As measured, Ba2CoMoO6 (Fm-3m) has an ordered moment of 2 μB (for Co, 4 K, neutron diffraction).
Q: What does r2SCAN+U give for Ba2CoMoO6 [Fm-3m]?
A: The largest atom-resolved magnetic moment is 2.64 μ_B, the spontaneous magnetization is 0.00 T and the energy advantage of parallel spin alignment over the best alternative arrangement is -9 meV per magnetic atom.

Task: estimate the r2SCAN+rVV10 result for NaCl-type LaN.
Answer: shear modulus G 74 GPa and elastic modulus (E) 187 GPa

Task: estimate the PBEsol, on the structure from r2SCAN, of the electrons alone result for BiPaO4 [#141].
Answer: index of refraction (GGA-PBEsol) 2.660 and Δn (PBEsol) 0.054

Q: What does PBEsol give for SrAg [Cmcm]?
A: The phonon-limited resistivity along the most conductive direction at 300 K is 8.03 μΩ-cm, the ρ_max/ρ_min over crystal directions is 2.01, the electron-phonon resistivity at 77 K in the Ziman approximation is 2.45 μΩ-cm, the relative temperature coefficient of the electron-phonon resistivity, d(ln ρ)/dT, at 300 K is 0.34 % per K, the electron momentum relaxation time at 300 K (Drude model) is 21.5 fs and the Drude plasma frequency ωp from PBEsol is 4.46 eV.

Task: estimate the r2SCAN, averaged at 300 K result for NiCr2Se3S [#8].
Answer: ⟨mh*⟩ 0.80 m0

Q: What does PBEsol give for Ni3Cd2S2 [#166]?
A: The relative temperature coefficient of the electron-phonon resistivity, d(ln ρ)/dT, at 300 K is 0.37 % per K.

Task: estimate the r2SCAN+rVV10 result for Ac2Br3ClF2 [#156].
Answer: mean atomic volume 27.9 Å^3/atom

Q: What does HSE06 give for HgTaO3 [C2/m]?
A: The magnetic moment per atom is 0.00 μB per atom.

Task: estimate the r2SCAN result for YAc2ScO6 [#146].
Answer: highest piezoelectric coupling k² for thickness-longitudinal vibration 28.7 %, d33,max 42.3 pC/N, e33,max 4.95 C/m², largest transverse piezoelectric stress coefficient e31,f of a film clamped in plane 1.86 C/m², largest g33 over all crystal orientations 66.2 mV m/N and maximum energy harvesting figure of merit e31,f²/ε 6.7 GPa

Task: estimate the r2SCAN+rVV10 result for Rb2PtP2 [#63].
Answer: D_calc 5.40 g cm⁻³, energy relative to competing phases 248 meV/atom, cohesive energy of the solid 3.35 eV/atom and Fermi-level density of states 0.69 per eV per atom

Q: What does DD-r2SCANH with spin-orbit coupling give for Cs2KCuO2 [#136]?
A: The calculated E_gap is 3.80 eV.

Q: What does LDA give for LiFeAl2 [#123]?
A: The spin-fluctuation contribution μs to the electron-electron repulsion is 0.43.